TiSnS₄ in P-3m1, at 3 GPa by HSEsol (remark: doubtful: the step to a band edge, which was taken from another method's bands, may not hold here) => computed smallest direct gap 0.990 eV
rutile-type VF₂, +0.5% biaxial strain in the (001) plane by MACE-MPA-0 (machine-learned potential) => energy relative to the unstrained cell 0.213 meV/atom, mean in-plane stress, positive in tension 0.515 GPa
MnFe₂Pt₄Ni₅ in P4mm by PBEsol => lattice constant a 3.755 Å, lattice constant c 10.60 Å, density 13.78 g/cm³, mean distance to the nearest neighbour 2.538 Å, shortest distance from Pt to its first shell of neighbours 2.614 Å, longest distance from Pt to its first shell of neighbours 2.661 Å
Li₃Co₄BiO₈ in C2/m by PBE+U => formation energy -1.6 eV/atom
KTaO3 in Pm-3m, +0.8% biaxial strain in the (111) plane by PBEsol => volume 13 Å³/atom; vs measured: unstrained KTaO3 (Pm-3m): volume 12.69 Å³/atom (298 K, diffraction)
Li₂SrGeS₄ in I-42m, +1.6% biaxial strain in the (001) plane by PET-MAD-S 1.6 (machine-learned potential) => volume 21 Å³/atom; vs measured: unstrained Li2SrGeS4 (I-42m): volume 20.73 Å³/atom (293 K, diffraction)
ScPb₂TaO₆ in Amm2 by HSEsol => computed band gap 3.9 eV
GaAl₃O₆ in R32, R32 order with 38% unlike pairs by PBE+D3 (remark: doubtful: it includes the strain energy of another functional's geometry) => formation energy -2.8 eV/atom
ZnSiO3 in C2/m by PBE => volume 10 Å³/atom; vs measured: ZnSiO3 (C2/c): volume 11.05 Å³/atom (diffraction)
Ni₆Al₇In₂ in R3, +2.4% uniaxial strain along [1-100] by PET-OMAD-S (machine-learned potential) => energy relative to the unstrained cell 4.556 meV/atom, uniaxial stress, positive in tension 4.233 GPa
MgCdZn8Se10 in P3m1 by PBEsol => formation energy -0.7 eV/atom
CdZnTe₂ in P-4m2 by PW91 (remark: without LO-TO splitting) => highest zone-center phonon frequency 160 cm-1